Computed values

We ran HSE06 hybrid DFT on spinel ZnCr2O4 (geometry optimized at the r²SCAN+U level) (remark: on the structure from r²SCAN+U, of the electrons alone, at long wavelengths) and found that its refractive index is 2.09 and its birefringence is 0.000. In the lab, Ca3ZrSi2O9 (P21/c) shows a refractive index of 1.652 (baghdadite, at 589 nm, least principal value). We ran HSE06+D3 on Ca3ZrSi2O9 in P21/c (remark: of the electrons alone, at long wavelengths) and found that its refractive index is 1.73 and its birefringence is 0.0250. We ran revPBE+D3 on BiTaO4 in Pnna (remark: of the electrons alone, at long wavelengths) and found that its refractive index is 2.42 and its birefringence is 0.0955. We ran HSE06+D3 on BaNd2Ti3O10 in P21/m (remark: it relaxed far from the starting structure; of the electrons alone, at long wavelengths) and found that its refractive index is 2.13 and its birefringence is 0.0510. Measurements on ZnO (P63mc) find a refractive index of 2 (visible) and a size of the birefringence of 0.016 (zincite, at 589 nm, uniaxial positive). We ran revPBE+D3 on wurtzite ZnO in P63mc (remark: of the electrons alone, at long wavelengths) and found that its refractive index is 2.24 and its birefringence is 0.0166. Experimentally, Ca4GdO(BO3)3 (Cm) has a size of the birefringence of 0.035 (single crystal, at 532 nm). When Ca4GdO(BO3)3 in Cm is calculated with HSE06 hybrid DFT (remark: of the electrons alone, at long wavelengths), the refractive index is 1.70 and the birefringence is 0.0352. Measurements on Sr2Nb2O7 (Cmc21) find a refractive index of 2.17 (at 589 nm, greatest principal value). We ran HSE06 hybrid DFT on layered perovskite Sr2Nb2O7 in Cmc21 (remark: of the electrons alone, at long wavelengths) and found that its refractive index is 2.02 and its birefringence is 0.103. In the lab, MgMoO4 (C2/m) shows a refractive index of 1.82 (powder, at 589 nm, least principal value, grain immersion in white light). When wolframite-type MgMoO4 is calculated with HSEsol (remark: of the electrons alone, at long wavelengths), the refractive index is 2.06 and the birefringence is 0.219. When NaI (Fm-3m) is measured, the refractive index is 1.774 (powder, at 589 nm, grain immersion in white light). When NaI in Fm-3m (at the r2SCAN+rVV10 geometry) is calculated with r²SCAN with spin-orbit coupling, by independent particles and with the shift to HSE06's gap, at long wavelengths, the refractive index is 1.85 and the birefringence is 0.000. In experiments on LiAl(PO4)(OH) (P-1), the refractive index is 1.623 (montebrasite, at 589 nm, middle principal value). When LiAl(PO4)(OH) in P-1 is calculated with HSEsol (remark: of the electrons alone, at long wavelengths), the refractive index is 1.62 and the birefringence is 0.0300. Experiment gives Si (Fd-3m) a refractive index of 3.49 (average index). We ran r2SCAN meta-GGA on diamond cubic Si in Fd-3m (r2SCAN-D4 optimized structure) (remark: of the electrons alone, at long wavelengths) and found that its refractive index is 3.42 and its birefringence is 0.000. Experiment gives BaSe (Fm-3m) a refractive index of 2.268 (B1, at 589 nm). We ran r2SCAN meta-GGA on rocksalt BaSe (at the r2SCAN+rVV10 geometry) (remark: of the electrons alone, at long wavelengths) and found that its refractive index is 2.19 and its birefringence is 0.000. In experiments on Sb2S3 (Pnma), the refractive index is 4.46 (stibnite, at 589.3 nm, 293 K) and the size of the birefringence is 0.61 (stibnite, single crystal, at 610 nm, difference of two measured principal indices). We ran DFT (PBEsol) on stibnite Sb2S3 in Pnma (remark: of the electrons alone, at long wavelengths) and found that its refractive index is 3.86 and its birefringence is 0.916. As measured, FeS2 (Pa-3) has a refractive index of 2.5 (pyrite type, at 496 nm). When pyrite FeS2 is calculated with B3LYP (remark: of the electrons alone, at long wavelengths), the refractive index is 3.07 and the birefringence is 0.000. Measurements on SrO (Fm-3m) find a refractive index of 1.87 (average index). When rock-salt SrO in Fm-3m (on the r2SCAN structure) is calculated with r²SCAN with independent particles and HSE06's gap, at long wavelengths, the refractive index is 1.82 and the birefringence is 0.000. Experimentally, KTiO(AsO4) (Pna21) has a size of the birefringence of 0.0863 (at 1064 nm). When KTP-type KTiO(AsO4) (at the r2SCAN+rVV10 geometry) is calculated with r2SCAN meta-GGA (remark: of the electrons alone, at long wavelengths), the refractive index is 1.88 and the birefringence is 0.120. In experiments on LiMnPO4 (Pnma), the refractive index is 1.669 (lithiophilite, olivine type, at 589 nm, least principal value, natural mineral) and the size of the birefringence is 0.014 (lithiophilite, at 589 nm, approximate maximum birefringence). When LiMnPO4 in Pnma is calculated with DFT (PBE) (remark: of the electrons alone, at long wavelengths), the refractive index is 1.81 and the birefringence is 0.0473. Measurements on BiVO4 (phase not stated) find a refractive index of 2.45 (single crystal, at 670 nm, mean refractive index). We ran PBE+D3 on tetragonal scheelite BiVO4 (remark: of the electrons alone, at long wavelengths) and found that its refractive index is 2.65 and its birefringence is 0.219. We ran BLYP on BaDy2CuO5 in Pnma (remark: of the electrons alone, at long wavelengths) and found that its refractive index is 2.50 and its birefringence is 0.530. Measurements on CdSe (P63mc) find a refractive index of 2.5 (300 K) and a size of the birefringence of 0.0195 (single crystal, at 2600 nm). We ran HSE06 hybrid DFT on wurtzite CdSe (at the r2SCAN+rVV10 geometry) (remark: on the structure from r²SCAN+rVV10, of the electrons alone, at long wavelengths) and found that its refractive index is 2.44 and its birefringence is 0.0189. When ZrS2 (P-3m1) is measured, the refractive index is 3.14 (at 589 nm, middle principal value). We ran r²SCAN+rVV10 on 1T-ZrS2 in P-3m1 (remark: of the electrons alone, at long wavelengths) and found that its refractive index is 2.84 and its birefringence is 0.822. When delafossite CuAlO2 in R-3m is calculated with revPBE (remark: of the electrons alone, at long wavelengths), the refractive index is 2.35 and the birefringence is 0.303. When Ba2YTaO6 in Fm-3m is calculated with RPBE (remark: of the electrons alone, at long wavelengths), the refractive index is 2.13 and the birefringence is 0.000. As measured, CsCl (Pm-3m) has a refractive index of 1.6418 (cubic, at 589 nm, 298 K). We ran DFT-LDA on alpha-CsCl (remark: of the electrons alone, at long wavelengths) and found that its refractive index is 1.78 and its birefringence is 0.000.